First-principles data

Crystal, Symmetry, Theory, Result, expt.
rhombohedral BaCsN3O6, R3, HSE, calculated smallest valence-to-conduction band gap at the same k-point 4.502 eV; G_Hill 4.41 GPa; modulus of elasticity (Hill average) 11.99 GPa; elastic constant C11 19.11 GPa; elastic constant C12 11.54 GPa; elastic constant C13 11.97 GPa, -
MgZn2O3, Imm2, HSE, calculated smallest valence-to-conduction band gap at the same k-point 3.213 eV, "MgZn2O3 (alloy, P63mc): band gap 3.99 eV (film, optical transmission)"